At the CHGNet 0.3.0 (machine-learned potential) level, Al1 B1 N2 (P3m1) (-1.2% uniaxial deformation along [0001]) shows a volume per atom of 8 Å³ per atom. According to GFN1-xTB (tight binding), 2H-carborundum (-0.75% biaxial strain parallel to (0001)) has a volume per atom of 11 Å³ per atom. In experiments on unstrained SiC (P63mc), the volume is 10.34 Å³/atom (diffraction). According to PET-OMAD-S (machine-learned potential), ordered In<sub>0.5</sub>Ga<sub>0.5</sub>N (P3m1) has a volume per atom of 13 Å³ per atom. At the GFN1-xTB (tight binding) level, 3R-MoSSe (-3% biaxial strain parallel to (0001)) (remark: doubtful: it relaxed to a cell whose proportions differ from the given one's by over 8%) shows a volume per atom of 18 Å³ per atom. At the DFT (LDA) level, WC-type niobium(III) nitride (P-6m2) (-3.6% biaxial strain parallel to (10-10)) shows a volume per atom of 10 Å³ per atom. Experiment gives unstrained NbN (P-6m2) a volume of 10.44 Å³/atom (diffraction). At the PET-OMAD-S (machine-learned potential) level, Ag1 Au4 In1 (R3) shows a volume per atom of 17 Å³ per atom. According to SevenNet-0 (machine-learned potential), Bi3 N8 V3 (Pm) (-2.4% uniaxial deformation along [100]) has a volume per atom of 17 Å³ per atom. At the PBE+D3(BJ) level, ReSSe (P-1) (+1% biaxial strain in the (001) plane) shows a volume per atom of 19 Å³ per atom. At the PBEsol+D3(BJ) level, tin(IV) hydride (SnH<sub>4</sub>) (Pban) shows a volume per atom of 13 Å³ per atom. At the DFT-PBE level, Ta3Sn (Pm-3n) shows a volume per atom of 19 Å³ per atom. Measurements on it find a volume of 18.36 Å³/atom (diffraction). At the PBE+D3(BJ) level, H1 S2 Sc1 (Cmc2<sub>1</sub>) (+0.5% biaxial strain parallel to (010)) shows a volume per atom of 19 Å³ per atom. At the DFT (r2SCAN) level, ordered CdSe<sub>0.5</sub>Te<sub>0.5</sub> (Cm) shows a volume per atom of 26 Å³ per atom. According to DFT-PBEsol, Bi5 Sn1 (P-62m) has a volume per atom of 30 Å³ per atom. At the DFT (r2SCAN) level, cubic dimagnesium stannide (under 3 GPa pressure) shows a volume per atom of 24 Å³ per atom. When Mg2Sn (Fm-3m) at ambient pressure is measured, the volume is 25.80 Å³/atom (diffraction). According to rVV10, As1 B2 N1 (P-3m1) has a volume per atom of 12 Å³ per atom. According to PET-OMAD-S+D3(BJ) (machine-learned potential), antimony sulfide bromide (SbSBr) (Pnma) has a volume per atom of 24 Å³ per atom. In experiments on it, the volume is 26.01 Å³/atom (diffraction).